Simulation summary

At the DFT-r2SCAN level, the Si_N defect in yttrium nitride (YN) [P63/mmc, #194] (sublattice concentration 1/24) shows a substitution energy E_sub of 5.96 eV.

At the DFT-PBEsol level, sodium carbide (NaC) [Immm, #71] shows a static dielectric constant ε_0 of 5.8.

According to DFT-PBEsol, NaGaTe2 [I-42d, #122] has an E_f of -0.54 eV atom⁻¹.

According to DFT-r2SCAN, ordered Ge0.625Si0.375 [P3m1, #156] has a unit-cell edge length a of 3.935 Å and a c-axis lattice parameter of 12.92 Å.

Experiment gives BaZrO3 (cubic perovskite, Pm-3m) a formation enthalpy of -1779 kJ/mol (powder, 298.15 K, bomb calorimetry). At the DFT-PBE level, barium zirconate (BaZrO3) [I4/mcm, #140] shows an E_f of -3.28 eV atom⁻¹.

At the DFT-HSE06 level, Al3BP4 [P-43m, #215] (remark: doubtful: the pseudopotential, basis or grid may have caused an error) shows a theoretical E_gap of 1.87 eV.

According to HSE06@PBE, a (11-20) slab of GaAlO3 [R3m, #160] (d_slab = 10.8 Å) has an E_vac − E_CBM of 4.12 eV.

At the rigid-ion Morse (force field) level, SnSiGeO6 [P1, #1] shows a bulk modulus B of 14 GPa.

According to PET-MAD-S 1.6+D3(BJ) (machine-learned potential), the V_Sn^{×} defect (site 3 of 3) in ordered Sn0.375Ge0.625 [P3m1, #156] (32-atom supercell, Sn-rich conditions) has a defect formation energy of 2.46 eV.

In experiments on SiO2 (phase not stated), the mean surface energy is 0.287 J/m² (surface free energy in vacuo). According to PET-OMat-S (machine-learned potential), the (100) surface of stishovite (SiO2) [P42/mnm] (8.5 Å film) has a surface energy of 1.00 J/m2.

According to SCAN, a neutral Pd vacancy in PtPdSi2 [P21/m] (32-atom cell, from the pure elements) (remark: doubtful: it includes the strain energy of another functional's geometry) has a defect formation energy of 2.10 eV.

At the optB88-vdW level, a sheet of BiSbSeTe2 [P2/m] (1 layer) (remark: doubtful) shows a hole conductivity effective mass (directional harmonic mean) of 0.302 m0.